First-principles data

formula  symmetry  system  method  remark  result  expt.
NbWS4  -  neutral sulfur monovacancy (VS) (next to 2 Nb and 1 W) in a sheet, 36-site supercell  GGA-PBE  -  D(E) averaged from about 0.4 eV below to about 0.4 eV above E_F 0.457 states/eV per atom  -
ZnSnSb2  I-42d, #122  (110) surface, d_slab = 8.9 Å  GGA-PBEsol  -  surface energy per unit area 0.54 J m-2  -
gamma-Ge3N4  -  -  PET-OMAD-S (machine-learned potential)  -  V/N 9.9 Å³ per atom  -
ordered Ge0.5Si0.5O2  C2221, #20  (110) surface, d_slab = 15.2 Å  SevenNet-l3i5 (machine-learned potential)  -  surface energy per unit area 0.89 J m-2  -
BiSb3STe2Se3  Cm, #8  -  PBE+D3(BJ)  -  enthalpy of formation -0.19 eV per atom  -
HfTi2N3  P-3m1  (10-10) surface, 10.6 Å film  LDA  -  work function φ 4.31 eV  -
WCTe  Cmc21, #36  freestanding sheet, 3-layer stack  LDA  -  D(E) averaged from about 0.2 eV below to about 0.2 eV above E_F 0.530 states/eV per atom  -
ScVGe4  F222, #22  (110) surface, d_slab = 8.7 Å  LDA  -  D(E) averaged from about 0.2 eV below to about 0.2 eV above E_F 0.696 states/eV per atom  -
TiS  P-6m2, #187  neutral sulfur monovacancy (VS), 36-site supercell  GGA-PBEsol  doubtful: the average over energy may be far from the value at the Fermi level itself, and can even change the other way  D(E) averaged from about 0.4 eV below to about 0.4 eV above E_F 0.419 states/eV per atom  -
Li5Sn2  R-3m  -  GGA-PBE  -  unit-cell parameter a 4.710 Å; c-axis lattice parameter 19.75 Å; ρ 3.572 g cm⁻³; mean nearest-neighbor separation 2.783 Å; minimum atomic pair distance r_min 2.767 Å  a = 4.74, c = 19.85 Å, density 3.56 g/cm³
NaHFCl  R3m, #160  (11-20) surface, d_slab = 10.2 Å  PW91  doubtful: it includes the strain energy of another functional's geometry  surface energy per unit area 0.12 J m-2  -
C54 TiSi2  -  (100) surface, d_slab = 6.0 Å  GGA-PBE  -  D(E) averaged from about 0.2 eV below to about 0.2 eV above E_F 0.702 states/eV per atom  -
VCoSi  F-43m, #216  -  GGA-PBE  -  unit-cell parameter a 5.418 Å; ρ 5.763 g cm⁻³; mean nearest-neighbor separation 2.346 Å; mean V–neighbor distance (4 nearest neighbors) 2.346 Å  -
GaAlO3  R32, #155  neutral gallium monovacancy (VGa), 40-atom supercell, elemental reference states  PBEsol+D3(BJ)  doubtful: it includes the strain energy of another functional's geometry  ΔE_f 9.44 eV  -
ordered AlP0.75Sb0.25  Cm, #8  -  HSE06@PBE  -  calculated band gap 0.69 eV  -
BiSbTe3  -  neutral tellurium-on-bismuth antisite defect (TeBi) in a sheet, 20-atom supercell, elemental reference states  GGA-PBE  doubtful: it includes the strain energy of another functional's geometry  ΔE_f 1.27 eV  -
VWN2  P-6m2, #187  -  PET-MAD-S 1.6 (machine-learned potential)  -  incompressibility 306 GPa  -
LuBa2Cu3O6  P4/mmm  (101) surface, 3.6 Å film  r2SCAN+D4  -  work function φ 3.86 eV  -
In2GaSb3  Imm2, #44  (100) surface, d_slab = 6.8 Å  r²SCAN  -  ionization potential (IP) 4.80 eV  -
TaIrSi  Pnma, #62  -  optB88-vdW  doubtful: it includes the strain energy of another functional's geometry  enthalpy of formation -0.68 eV per atom  -
VTiCN  R3m, #160  -  GGA-PBEsol  -  unit-cell parameter a 2.945 Å; c-axis lattice parameter 14.50 Å  -
Zr2InC MAX phase  P63/mmc  neutral In vacancy, 32-atom cell  GGA-PBEsol  -  D(E) averaged from about 0.4 eV below to about 0.4 eV above E_F 0.423 states/eV per atom  -
Mg2PtSi  P63/mmc, #194  neutral magnesium monovacancy (VMg), 32-site supercell  SCAN  -  D(E) averaged from about 0.4 eV below to about 0.4 eV above E_F 0.188 states/eV per atom  -
ordered ZrS0.5Se1.5  Cm, #8  -  rev-vdW-DF2  -  enthalpy of formation -1.45 eV per atom  -
LuYO3  P2/m, #10  -  GGA-PBEsol  -  ρ 8.021 g cm⁻³; mean nearest-neighbor separation 2.225 Å; unit-cell parameter a 5.751 Å; lattice parameter b 3.602 Å; c-axis lattice parameter 6.234 Å; conventional-cell β 90.06 °  -
Heusler MnAu2Al  -  (110) surface, d_slab = 6.8 Å  LDA  -  net magnetic moment μ 1.04 μB per atom  -
ordered Ta0.25Nb0.75P  P1, #1  neutral interstitial phosphorus (P_i), 24-atom supercell, elemental reference states  GGA-PBE  doubtful: it includes the strain energy of another functional's geometry  ΔE_f 4.06 eV  -
α-HgI2  P42/nmc, #137  freestanding sheet, 2-layer stack  r2SCAN+D3(BJ)  -  conduction-band effective mass 0.31 m₀  -
In2GaPSb2  Imm2, #44  (010) surface, d_slab = 13.3 Å  GGA-PBE  -  calculated band gap 0.00 eV  -
TaSe2  P63/mmc, #194  freestanding sheet, 4-layer stack  PBE+D3(BJ)  -  work function φ 5.41 eV  TaSe2 (P63/mmc): work function 5.5 eV (film, 4 layers, in-situ ultraviolet photoemission)
IrPtGeSi  Pmc21  (010) surface, 12.2 Å film  GGA-PBEsol  -  surface energy per unit area 2.13 J m-2  -
NbW3S8  Pmm2, #25  -  SCAN  -  D(E) averaged from about 0.4 eV below to about 0.4 eV above E_F 0.214 states/eV per atom  -